PdPtFeTe6 (P312); DFT (PBEsol); E_form -0.31 eV atom⁻¹
Pt2Tl3 (P-3m1); AM05; E_form 0.02 eV atom⁻¹
TaPt3 (No. 225); MS-PBEl (remark: doubtful: it includes the strain energy of another functional's geometry); E_form -0.45 eV atom⁻¹
Ba2Sc3GaO8 (No. 143); HSE06 hybrid DFT; E_form -3.03 eV atom⁻¹
VTiSe3Te (Pm); r²SCAN+D3(BJ); E_form -0.96 eV atom⁻¹
Ti2Cl3Br3 (No. 38); vdW-DF3-opt1 (remark: doubtful: it includes the strain energy of another functional's geometry); E_form -1.72 eV atom⁻¹
Rh4Co5Ni (No. 187); r2SCAN meta-GGA (remark: doubtful: it includes the strain energy of another functional's geometry); E_form 0.06 eV atom⁻¹
Sn2Pb3Se3Te2 (No. 166); r2SCAN meta-GGA; E_form -0.49 eV atom⁻¹
InAl4NAs4 (No. 44); mBEEF (remark: doubtful: it includes the strain energy of another functional's geometry); E_form -0.60 eV atom⁻¹
MgCd3SeTe3 (No. 156); PET-MAD-S 1.6 (machine-learned potential); E_form -0.74 eV atom⁻¹
calcium zirconate (CaZrO3) (No. 140); MACE-MPA-0 (machine-learned potential); E_form -3.34 eV atom⁻¹ [experimental value: CaZrO3 (Pnma): formation enthalpy -1776 kJ/mol (powder, 298.15 K, hydrofluoric acid solution calorimetry)]
KIrS2 (No. 164); RPA@r²SCAN; E_form -0.89 eV atom⁻¹
Mn8Al (No. 139); DFT (PBEsol); E_form -0.04 eV atom⁻¹
MgCdNi4Ga2 (No. 65); MACE-MPA-0 (machine-learned potential); E_form -0.23 eV atom⁻¹
W3RuS4 (No. 2); GAM (remark: doubtful: it includes the strain energy of another functional's geometry); E_form 0.12 eV atom⁻¹
Bi3SbTe6 (No. 166), R-3m atomic arrangement with 0% mixed pairs; r²SCAN+rVV10; E_form -0.23 eV atom⁻¹
BaPb2Ta2O8 (No. 160); OFR2; E_form -2.38 eV atom⁻¹
HgMg2S2Te (No. 156); vdW-DF3-opt1; E_form -0.93 eV atom⁻¹
Hf3Cu2AgS8 (No. 166); HSE06 hybrid DFT; E_form -1.16 eV atom⁻¹
SrSnS2 (No. 26); AM05; E_form -1.24 eV atom⁻¹
Lu6Zn4CdSi (No. 65); DFT (PBEsol); E_form -0.38 eV atom⁻¹
Ru3CuAl4 (Pmmm); PET-OMat-S (machine-learned potential); E_form -0.62 eV atom⁻¹
La3HfN2 (No. 139); WC (remark: doubtful: it includes the strain energy of another functional's geometry); E_form -1.11 eV atom⁻¹
GaNCl (No. 12); rVV10; E_form -0.62 eV atom⁻¹